DFT results

Pb2AsVO6 in Pmm2, #25 / DFT (PBEsol) / volume: 14 Å³ per atom
vaterite CaCO3 (Ama2 model) / DFT (PBE) / volume: 13 Å³ per atom; vs experiment: volume = 12.51 Å³/atom (293 K, diffraction)
Ca2ZrTiO4S2 in I4mm / MACE-MPA-0 (machine-learned potential) / volume: 17 Å³ per atom
CaH2 in P4_2/mnm, #136 / DFT (PBE) / volume: 16 Å³ per atom; vs experiment: CaH2 (Pnma): volume = 12.23 Å³/atom (293 K, diffraction)
Hf4SiN3 in P6_3/mmc, #194 / DFT (PBEsol) / volume: 13 Å³ per atom
SiGe in I-4m2 / DFT (PBEsol) (remark: doubtful) / volume: 17 Å³ per atom
ordered Ge0.125Si0.875 in Pm, #6 / DFT (PBE) / volume: 21 Å³ per atom
GaVC2 in P3m1, #156 / DFT (PBE) / volume: 13 Å³ per atom